Computed values

G0W0@r2SCAN gives GeS₂ in P4₂/nmc (start: r²SCAN) a lowest direct r2SCAN+G0W0 bandgap of 2.92 eV and a minimum direct gap minus fundamental gap from G0W0 on top of r2SCAN of 0.18 eV.
G0W0@r2SCAN gives RbCaCl₃ in R3̄c a lowest direct r2SCAN+G0W0 bandgap of 8.61 eV and a minimum direct gap minus fundamental gap from G0W0 on top of r2SCAN of 0.02 eV.
In the lab, ZrSnS3 (Pnma) shows a band gap of 1.21 eV (powder, optical measurement). G0W0@r2SCAN gives ZrSnS₃ in Pnma (start: r²SCAN) a lowest direct r2SCAN+G0W0 bandgap of 1.82 eV and a minimum direct gap minus fundamental gap from G0W0 on top of r2SCAN of 0.00 eV.
G0W0@r2SCAN gives Tl₂BrCl in R3̄m (start: r²SCAN) a lowest direct r2SCAN+G0W0 bandgap of 3.91 eV and a minimum direct gap minus fundamental gap from G0W0 on top of r2SCAN of 0.00 eV.
G0W0@r2SCAN predicts that Ba₂AsI₂ in C2/m (start: r²SCAN) has a lowest direct r2SCAN+G0W0 bandgap of 2.03 eV and a minimum direct gap minus fundamental gap from G0W0 on top of r2SCAN of 0.00 eV.
G0W0@r2SCAN gives K₃BeH₅ in I4/mcm (start: r²SCAN) a lowest direct r2SCAN+G0W0 bandgap of 6.90 eV and a minimum direct gap minus fundamental gap from G0W0 on top of r2SCAN of 0.00 eV.
G0W0@r2SCAN gives Li₃Nd₂ErSe₂S₄ in P3̄m1 (start: r²SCAN) (remark: 4f levels left out) a lowest direct r2SCAN+G0W0 bandgap of 3.87 eV and a minimum direct gap minus fundamental gap from G0W0 on top of r2SCAN of 0.83 eV.
G0W0@r2SCAN predicts that SrSiS₃ in P2₁2₁2₁ (start: r²SCAN) has a lowest direct r2SCAN+G0W0 bandgap of 5.27 eV and a minimum direct gap minus fundamental gap from G0W0 on top of r2SCAN of 0.27 eV.
G0W0@r2SCAN gives GaNbO₄ in I4₁md a lowest direct r2SCAN+G0W0 bandgap of 3.67 eV and a minimum direct gap minus fundamental gap from G0W0 on top of r2SCAN of 0.00 eV.
G0W0@r2SCAN predicts that RhNbO4 in I41md (start: r²SCAN) has a lowest direct r2SCAN+G0W0 bandgap of 1.95 eV and a minimum direct gap minus fundamental gap from G0W0 on top of r2SCAN of 0.01 eV.
G0W0@r2SCAN predicts that orthorhombic BaSiO₃ (start: r²SCAN) has a lowest direct r2SCAN+G0W0 bandgap of 7.60 eV and a minimum direct gap minus fundamental gap from G0W0 on top of r2SCAN of 0.10 eV.
G0W0@r2SCAN gives Sr2GaTaO6 in I4/m (start: r²SCAN) a lowest direct r2SCAN+G0W0 bandgap of 6.30 eV and a minimum direct gap minus fundamental gap from G0W0 on top of r2SCAN of 0.00 eV.
G0W0@r2SCAN predicts that Li₂HfO₃ in C2/c has a lowest direct r2SCAN+G0W0 bandgap of 6.93 eV and a minimum direct gap minus fundamental gap from G0W0 on top of r2SCAN of 0.07 eV.
G0W0@r2SCAN gives Sr3CaSiI4 in C2/m (start: r²SCAN) a lowest direct r2SCAN+G0W0 bandgap of 1.25 eV and a minimum direct gap minus fundamental gap from G0W0 on top of r2SCAN of 0.02 eV.
G0W0@r2SCAN predicts that Rb₂KAu₃P₂ in R3̄m has a lowest direct r2SCAN+G0W0 bandgap of 2.14 eV and a minimum direct gap minus fundamental gap from G0W0 on top of r2SCAN of 0.06 eV.
G0W0@r2SCAN predicts that Li₂TiO₃ in P3₁12 has a lowest direct r2SCAN+G0W0 bandgap of 4.76 eV and a minimum direct gap minus fundamental gap from G0W0 on top of r2SCAN of 0.17 eV.